Computed values

Formula  Space group  Case  observed  Functional  Result
FePdF6  R-3  -  -  DFT (PBEsol)  density of states within about 0.2 eV of the Fermi level 0.321 states/eV per atom; spin polarisation near the Fermi level -99.84 %; largest spin moment on one atom 3.777 μB
Pt5SSe4Te5  #156  -  -  rev-vdW-DF2  formation energy -0.4 eV/atom
CoCl3  C2/m  -  -  r2SCAN+rVV10  bulk modulus 31 GPa
RePd5Si  #123  -  -  vdW-DF-C09  density of states within about 0.2 eV of the Fermi level 0.850 states/eV per atom; spin polarisation near the Fermi level 33.28 %; largest spin moment on one atom 1.535 μB
TiCu2Al  #194  ε_biax = -1.5% in the (0001) plane  unstrained TiCu2Al (Fm-3m): volume = 13.66 Å³/atom (diffraction)  r2SCAN meta-GGA  volume 14 Å³/atom
SrAg2AuGa4  #139  +2.4% strain applied along the [001] axis  -  r2SCAN meta-GGA  lattice constant a 6.174 Å; lattice constant c 17.56 Å; density 7.734 g/cm³; mean distance to the nearest neighbour 2.739 Å; shortest distance from Sr to its first shell of neighbours 3.380 Å; longest distance from Sr to its first shell of neighbours 3.629 Å
Ru7Ir  #139  -  -  DFT (PBEsol)  volume 13 Å³/atom
NbRu3O8  C2/m  -  -  WC  volume 11 Å³/atom